## β-V2O5
r2SCAN+U+rVV10, harmonic results
softest zone-centre optic mode frequency (r²SCAN+U, negative when imaginary): 100 cm^-1
r2SCAN+U wavenumber of the highest optical mode at Γ excluding the non-analytical term: 1099 cm^-1
lowest phonon frequency at cell-doubling wave vectors (r2SCAN+U, negative if imaginary): 52 cm^-1
largest imaginary phonon frequency (r2SCAN+U, reported as negative, 0 if none): 0 cm^-1
maximum phonon frequency ω_max calculated with r²SCAN+U: 1123 cm^-1
r²SCAN+U mean phonon frequency ⟨ω⟩: 426 cm^-1
measured: highest zone-centre phonon 1017 cm⁻¹ (powder, Raman spectroscopy)